Calculated properties

orthorhombic Sc(CN2)Cl (space group Pmma) by r2SCAN -> average volume per atom 17.0 Å3/atom
KBe2F5 (space group P-3) by r2SCAN -> average volume per atom 12.6 Å3/atom
tetragonal ZrFe4Ga4Al4 (space group I4/mmm) by r2SCAN -> average volume per atom 14.1 Å3/atom
C2N2S2 (space group C2/c) by r2SCAN+D4 -> average volume per atom 19.1 Å3/atom
tetragonal Mg2In3 (space group P4/m) by r2SCAN -> average volume per atom 23.4 Å3/atom
trigonal Ni2TeO6 (space group P312) by r2SCAN+U -> average volume per atom 12.1 Å3/atom
monoclinic K2MgHfSe4 (space group P2/c) by r2SCAN+rVV10 -> average volume per atom 25.6 Å3/atom
tetragonal Ni5PtZn2 (space group I4/mmm) by r2SCAN -> average volume per atom 11.8 Å3/atom
orthorhombic AuCl (space group Ibam) by r2SCAN+rVV10 -> average volume per atom 24.4 Å3/atom
orthorhombic AlCl2F (space group Immm) by r2SCAN+rVV10 -> average volume per atom 18.0 Å3/atom
monoclinic Li3Al2H8(BH4) (space group P21/c) by r2SCAN -> average volume per atom 10.0 Å3/atom
monoclinic Ba2SiO4 (space group P21/m) by PBE -> average volume per atom 18.6 Å3/atom [lab value: Ba2SiO4 (Pnma): volume 15.84 Å³/atom (diffraction)]